DD-PBE0 run on Hf2 N2 Se1 [P6_3/mmc, #194], under biaxial strain of +0.8% in the (0001) plane finished: computed direct gap Eg,dir = 2.458 eV
optB86b-vdW run on intermetallic PdAg2CuIn2 [P3m1, #156] (remark: doubtful: it includes the strain energy of another functional's geometry) finished: formation energy from the elements = -0.11 eV/atom
PET-OMAD-S+D3(BJ) (machine-learned potential) run on ordered InSe0.5S0.5 [P2_1/m, #11] finished: lowest Γ-point phonon frequency excluding acoustic modes (imaginary reported as negative) = 38.09 cm^-1
r2SCAN run on intermetallic RhCu4Al5 [C2/m, #12] finished: mean atomic volume = 13.9 Å³/atom
r2SCAN run on intermetallic Mn2Ga5 [P4/mbm, #127], under biaxial strain of -3% in the (001) plane finished: mean atomic volume = 14.2 Å³/atom; vs experiment: unstrained Mn2Ga5 (P4/mbm): volume = 15.19 Å³/atom (293 K, diffraction)
PBEsol run on magnesium zinc cadmium oxide Mg4ZnCdO6 [C2, #5] finished: directionally averaged hole effective mass (harmonic mean) = 0.920 m₀
SevenNet-0 (machine-learned potential) run on Mg4Rh2NiAu [R-3m] (remark: without LO-TO splitting) finished: highest-frequency Γ mode without LO–TO splitting = 286 cm^-1
PBEsol run on calcium lead oxide Ca4PbO5 [I4, #79] finished: computed direct gap Eg,dir = 2.555 eV